Q: What does PET-OMat-S (machine-learned potential) give for Hf7 Ir1 [I4/mmm, no. 139]?
A: The lowest q = 0 optical phonon frequency ν_opt (minus sign if imaginary) is 44.75 cm^-1.

Task: estimate the hybrid DFT (HSE06) result for Ca1 Ni1 Ru1 Si2 [I-4m2, no. 119] (on the lattice of CaPdRuSi2).
Answer: lowest q = 0 optical phonon frequency ν_opt (minus sign if imaginary) 174.9 cm^-1

Task: estimate the TM result for Mg2 S3 Te1 Zn2 [R3m, no. 160] (+1.5% biaxial strain in the (0001) plane, other dimensions held) (remark: doubtful: the cell isn't fully relaxed).
Answer: E_strained − E_unstrained 4.187 meV per atom and avg. in-plane stress (+ = tension) 1.942 GPa

Q: What does DFT (PBEsol) give for Pt6 Si4 Ta1 [P-6m2, no. 187]?
A: The mean atomic volume is 15 Å³/atom.

Task: estimate the DFT (PBEsol) result for Ti3Mo2Al [P4/mmm].
Answer: bulk modulus B 154 GPa

Task: estimate the PET-OMat-S (machine-learned potential) result for barium disulfide [I4/mcm, no. 140].
Answer: mean atomic volume 28 Å³/atom
When BaS2 (C2/c) is measured, the volume is 29.04 Å³/atom (diffraction).

Q: What does DFT (PBEsol) give for NiSi2 [Fm-3m] (+3.6% biaxial strain in the (111) plane) (remark: without LO-TO splitting)?
A: The highest-frequency Γ mode without LO–TO splitting is 329 cm^-1.

Task: estimate the DFT (r2SCAN) result for aluminium arsenate [I-4, no. 82] (+1% biaxial strain in the (001) plane).
Answer: mean atomic volume 17 Å³/atom
In experiments on unstrained AlAsO4 (P3121), the volume is 13.66 Å³/atom (diffraction).

Task: estimate the DFT (LDA) result for Br6 Cd1 Cs1 Sc1 [P312, no. 149] (on the lattice of CsScCdCl6).
Answer: calculated energy gap 2.9 eV

Q: What does DFT (r2SCAN) give for Sc6Bi3TeSe2 [C2/m]?
A: The ΔEf is -1.2 eV per atom.

Task: estimate the SevenNet-0 (machine-learned potential) result for F1 Ga1 Mo1 O4 [P4/nmm, no. 129] (at 8 GPa).
Answer: lowest q = 0 optical phonon frequency ν_opt (minus sign if imaginary) -122.9 cm^-1

Task: estimate the DFT (PBEsol) result for Mg3 O4 Zn1 [P-6m2, no. 187] (at 1.5 GPa) (remark: without LO-TO splitting).
Answer: highest-frequency Γ mode without LO–TO splitting 578 cm^-1